| crystal | symmetry | theory | mean atomic volume [Å³ per atom] | experimental value |
|---|---|---|---|---|
| orthorhombic GeS$_2$ | - | r2SCAN+rVV10 | 25 | volume 24.82 Å³/atom (diffraction) |
| BaH$_2$ | Fm-3m | r²SCAN | 21 | BaH2 (Pnma): volume 18.54 Å³/atom (diffraction) |
| K2La2Se3 | R-3m | rev-vdW-DF2 | 35 | - |
| PbBaS$_2$ | I4$_1$/amd | r2SCAN+rVV10 | 29 | - |